## Zn2Ru(CN)6 (#162)
DFT-r2SCAN results
magnetic moment: 0.00 μB/atom

## Au2CrO4 (I41/amd)
DFT-PBE results
volume: 17.8 Å³/atom

## Rb2FePdF6 (#139)
r2SCAN+U results
density: 4.88 g/cm³
energy above competing phases: 84 meV/atom

## Zr3FeB5 (#38)
DFT-PBE results
magnetic moment: 0.00 μB/atom

## BaZnGe2Se6 (#1)
DFT-PBEsol results
magnetic moment: 0.00 μB/atom

## RbMn2Cl5 (P6/mmm)
r2SCAN+U results
density: 2.05 g/cm³
energy above competing phases: 275 meV/atom

## cubic perovskite CsMnCl3
r2SCAN+U results
volume: 27.0 Å³/atom
experiment: CsMnCl3 (R3m): volume 28.11 Å³/atom (diffraction)

## HfF4 (Cmcm)
DFT-r2SCAN results
density: 7.57 g/cm³
cohesive energy: 6.01 eV/atom
experiment: HfF4 (C2/c): cohesive energy 5.97 eV per atom (heats of formation); HfF4 (monoclinic, C2/c): density 7.13 g/cm³

## K4Tl2SCl4 (#128)
DD-r2SCANH with spin-orbit coupling results
theoretical band gap: 3.03 eV

## Fe5RhSi2 (P-4m2)
DFT-r2SCAN results
formation energy: -0.32 eV/atom

## Sc3Ni3In4 (#229)
DFT-r2SCAN results
volume: 19.1 Å³/atom

## TlMnCrCl6 (#216)
DFT-r2SCAN results
volume: 25.5 Å³/atom